Calculated properties

Task: estimate the PET-OMAD-S+D3(BJ) (machine-learned potential) result for Mo2SSe2Te (Cm, monoclinic).
Answer: volume per atom 19.3 Å³ per atom

Experiment gives ZnSe (F-43m) a volume of 22.55 Å³/atom (diffraction).
Task: estimate the PET-OMat-S+D3(BJ) (machine-learned potential) result for ZnSe (P42/mnm).
Answer: volume per atom 23.9 Å³ per atom